AgLiClBr in P4/mmm, -1.2% (100) biaxial strain / DFT (PBEsol) / calculated energy band gap 0.82 eV
Al3Ru in P4/mmm / DFT (PBEsol) / calculated energy band gap 0.00 eV
Al3P2As in Imm2 / HSE06@PBE / calculated energy band gap 2.19 eV
TiN in Fm-3m, on the lattice of HfN / r2SCAN+rVV10 / calculated energy band gap 0.00 eV; vs experiment: unstrained TiN (rock-salt (B1), Fm-3m): band gap = 0 eV (a metal, no gap)
Ag2BaS2 in P-3m1, +3% (10-10) biaxial strain / r2SCAN meta-GGA / calculated energy band gap 1.18 eV
InNbS2 in P-6m2 / DFT-LDA / calculated energy band gap 0.00 eV
Ta2S5 in Cmmm, at 4.5 GPa / DFT-LDA / calculated energy band gap 0.00 eV
zinc-blende AlP in F-43m / PBEsol+D3(BJ) / calculated energy band gap 1.45 eV; vs experiment: band gap = 2.45 eV (300 K, indirect)
YGaIn4N6 in Cm / HSE06 hybrid DFT / calculated energy band gap 1.65 eV
Mo3NbS7Se in P3m1, -1% (0001) biaxial strain / rev-vdW-DF2 / calculated energy band gap 0.00 eV
HgCd2BeSe4 in Pmm2 / WC / calculated energy band gap 0.40 eV
ordered PbHf0.5Ti0.5O3 in P4/mmm / DFT (PBEsol) / calculated energy band gap 1.64 eV
ZnCdMgO3 in Cm, +1% (001) biaxial strain / DFT-LDA / calculated energy band gap 0.67 eV
CsCl-type RbI / HSE06@PBE / calculated energy band gap 4.32 eV; vs experiment: RbI (rocksalt, Fm-3m): band gap = 6.1 eV
ScBN2 in P-6m2 / TPSS / calculated energy band gap 0.00 eV
Cu3NiCo2 in P-3m1, at the lattice parameters of Pt2NiCu3 / DFT (PBE) / calculated energy band gap 0.00 eV
In3AlP2Sb2 in R3m / PW91 / calculated energy band gap 0.00 eV
Bi2PtIn2 in C2/c / DFT (PBEsol) / calculated energy band gap 0.00 eV
TaAgP2 in R-3m, pressurized to 10 GPa / DFT (PBE) / calculated energy band gap 0.00 eV
hexagonal CdCsBr3, +1.8% [11-20]/[1-100] shear strain / HSE06@PBE / calculated energy band gap 3.99 eV; vs experiment: unstrained CdCsBr3 (P63/mmc): optical gap = 4.1 eV (experimental value quoted from earlier work)
Sn2Ni2Cu3Ag in Pm, -1% (001) biaxial strain / DFT (PBE) / calculated energy band gap 0.00 eV
YSeH in P-6m2, uniaxial [11-20] strain of -1.2% / HSE06@PBE / calculated energy band gap 2.37 eV
stishovite (SiO2) in P42/mnm, under uniaxial strain of +4.5% in the [110] direction, other dimensions fixed / r2SCAN meta-GGA / calculated energy band gap 5.42 eV; vs experiment: unstrained SiO2 (P42/mnm): optical gap = 8.75 eV (single crystal, 290 K, optical absorption threshold)
ordered Cd0.5Zn0.5S0.5Se0.5 in Pmm2 / r2SCAN meta-GGA / calculated energy band gap 1.46 eV; vs experiment: Cd0.5Zn0.5S0.5Se0.5 (wurtzite, P63mc): band gap = 2.43 eV (film, 300 K, optical transmission)